HSE03 predicts that trigonal SnGa2Ni2 (No. 164) (-4.5% (0001) biaxial strain) has a theoretical band gap of 0.0 eV. GGA-PBEsol gives LuScCu2O2S2 (P4mm) (remark: without LO-TO splitting) a highest-frequency Γ mode without LO–TO splitting of 574 cm^-1. PET-OMAD-S (machine-learned potential) predicts that trigonal In2B4As3Sb3 (No. 156) has a formation energy of 0.3 eV/atom. r²SCAN gives tetragonal AlVSc2N (No. 123) a theoretical density of 3.884 g/cm^3, a ⟨d_NN⟩ of 2.270 Å, an a-axis length of 4.444 Å, a unit-cell edge length c of 3.937 Å and an average V-site bond length (2 nearest neighbors) of 1.968 Å. r²SCAN gives MgHg2Zn2Se5 (I-4m2) a theoretical band gap of 0.9 eV. PET-OMat-S (machine-learned potential) gives tetragonal AlFe8 (No. 139) a formation energy of -0.1 eV/atom. HSE06+D3(BJ) predicts that trigonal SnHf2SSe5 (No. 156) (uniaxial [11-20] strain of +0.8%) has a V/N of 24 A^3/atom. PET-OMat-S (machine-learned potential) predicts that tetragonal ordered Hg0.2Zn0.8Te (No. 119) ([100], [001] shear strain component = +2.4%) has a wavenumber of the lowest-lying optical phonon at the Brillouin zone centre (negative if imaginary) of 26.59 cm^-1. GGA-PBEsol predicts that orthorhombic CoGe4 (No. 68) has a theoretical density of 7.335 g/cm^3, a ⟨d_NN⟩ of 2.420 Å, an a-axis length of 5.560 Å, a unit-cell parameter b of 10.35 Å, a unit-cell edge length c of 5.499 Å and an average Ge-site bond length (9 nearest neighbors) of 2.734 Å. GGA-PBEsol predicts that orthorhombic AlGaAg2O4 (No. 51) has a wavenumber of the lowest-lying optical phonon at the Brillouin zone centre (negative if imaginary) of 42.59 cm^-1. GGA-PBEsol gives rhombohedral Ti2Pt2GeSn (No. 160) (remark: doubtful) a ⟨ε_∞⟩ of 19.84 and a long-wavelength refractive index n_∞ averaged over polarisation directions of 4.455. GGA-PBEsol predicts that Ba2Cd2Au4ZnHg (C222) (remark: without LO-TO splitting) has a highest-frequency Γ mode without LO–TO splitting of 147 cm^-1. HSE predicts that chalcopyrite silver aluminum selenide has a theoretical band gap of 2.3 eV. When it is measured, the band gap is 2.7 eV (powder, diffuse reflectance). r²SCAN gives SrAgO2 (P4/mmm) (+1.6% uniaxial strain along [001]) a theoretical band gap of 0.0 eV. GGA-PBEsol gives NaScSSe (P3m1) a theoretical density of 3.184 g/cm^3, a ⟨d_NN⟩ of 2.627 Å, an a-axis length of 3.844 Å, a unit-cell edge length c of 7.296 Å and an average Na-site bond length (4 nearest neighbors) of 2.796 Å. r²SCAN predicts that monoclinic Cd4K2Cs2AsP3 (No. 8) has an average distance d_avg from P to the 3 nearest atoms of 2.557 Å and an average distance d_avg from As to the 3 nearest atoms of 2.610 Å. evGW0@PBEsol gives Li2ClI (I-42d) (+3% biaxial strain in the (001) plane, other dimensions held) a theoretical band gap of 6.7 eV. HSE predicts that In4AlNSb4 (R3m) has a theoretical band gap of 0.0 eV. r²SCAN predicts that tetragonal InCoSc2 (No. 123) (under biaxial strain of -1.5% in the (100) plane, other dimensions fixed) has a magnetization M of 0.2 μB per atom. TPSS predicts that cubic Zn7Pd (No. 225) has an electronic DOS in a window of about ±0.2 eV centered on the Fermi energy of 0.235 states/eV per atom. GGA-PBEsol gives monoclinic MoCa3O6 (No. 12) a Voigt–Reuss–Hill shear modulus of 53.31 GPa, a VRH Young's modulus of 140.0 GPa, a Poisson's ratio (Voigt–Reuss–Hill average) of 0.313, a speed of sound (longitudinal, polycrystalline) of 6.987 km/s and a speed of sound (shear waves, polycrystal) of 3.643 km/s. r2SCAN-L gives LaHfNbO6 (P-31c) (-0.5% biaxial strain in the (0001) plane) a theoretical smallest valence-to-conduction band gap at the same k-point of 3.947 eV. r²SCAN predicts that cubic SnMg3O (No. 221) has a theoretical density of 4.203 g/cm^3, a ⟨d_NN⟩ of 2.353 Å, an a-axis length of 4.345 Å and an average Sn-site bond length (12 nearest neighbors) of 3.072 Å. DFT-LDA predicts that rhombohedral GaTi2N (No. 166) ([1-100], [0001] shear strain component = +0.75%) has an electronic DOS in a window of about ±0.2 eV centered on the Fermi energy of 0.405 states/eV per atom, an average band velocity magnitude at E_F of 3.382 10⁵ m/s, a total energy per atom referenced to zero strain of 0.240 meV/atom and a shear component of the stress tensor of 0.827 GPa. HSE predicts that tetragonal BiPb2Sr (No. 123) (+1.6% (110) biaxial strain) has a theoretical band gap of 0.0 eV. PET-MAD-S 1.6 (machine-learned potential) gives rhombohedral ordered K0.2Na0.8Br (No. 166) (at the lattice parameters of KNa4Cl5) a wavenumber of the lowest-lying optical phonon at the Brillouin zone centre (negative if imaginary) of 56.23 cm^-1. MACE-MPA-0 (machine-learned potential) predicts that tetragonal RhTiZr2 (No. 123) has a V/N of 19 A^3/atom. DFT-LDA predicts that orthorhombic Ti2CaSrO6 (No. 44) has a formation energy of -3.6 eV/atom. GGA-PBEsol predicts that rhombohedral Sn4MgSe5 (No. 166) (+0.5% (0001) biaxial strain) (remark: without LO-TO splitting) has a highest-frequency Γ mode without LO–TO splitting of 224 cm^-1. r2SCAN+rVV10 gives rock-salt PbTe (Fm-3m) (+3.6% uniaxial strain along [111]) a V/N of 35 A^3/atom. Experiment gives unstrained PbTe (Fm-3m) a volume of 33.36 Å³/atom (120 K, diffraction). HSE gives tetragonal BiAgF4 (No. 141) a wavenumber of the lowest-lying optical phonon at the Brillouin zone centre (negative if imaginary) of -50.28 cm^-1. EAM (force field) gives tetragonal Al2CuTi3 (No. 123) a C44 of 39.65 GPa, a Poisson's ratio (Voigt–Reuss–Hill average) of 0.348, a speed of sound (longitudinal, polycrystalline) of 5.182 km/s, a speed of sound (shear waves, polycrystal) of 2.504 km/s and a Θ_D (elastic) of 329.4 K.